According to DSH, zinc-blende ZnSe (No. 216) (+1.5% [111] uniaxial strain) has a computed Eg^dir of 2.744 eV. Experiment gives ZnSe (F-43m) a band gap of 2.7 eV (p-type).
At the HSE level, BeCdSSe (No. 25) shows a computed Eg^dir of 2.538 eV and a hole conductivity effective mass (directional harmonic mean) of 0.406 m₀.
According to rev-vdW-DF2, 1T-HfSe₂ (-2% [0001] uniaxial strain) has a computed Eg^dir of 1.301 eV. When unstrained HfSe2 (1T, P-3m1) is measured, the smallest direct gap is 2.02 eV (reflectivity).
According to r2SCAN0+SOC, Al7PAs4Sb2 (R3m) has a computed Eg^dir of 2.180 eV.
According to WC, YTaN₂O (No. 46) has a computed Eg^dir of 1.399 eV. In the lab, YTaN2O (alloy, Pnma) shows a band gap of 2.1 eV (diffuse reflectance).
According to evGW0@r2SCAN, KBiSSe (No. 160) has a computed Eg^dir of 2.554 eV.
At the HSE level, Mg₂CdZnTe₄ (No. 8) (-1.5% [010] uniaxial strain) shows a computed Eg^dir of 2.277 eV.
According to B3PW91, Ga₃BN₃P (No. 156) has a computed Eg^dir of 1.825 eV.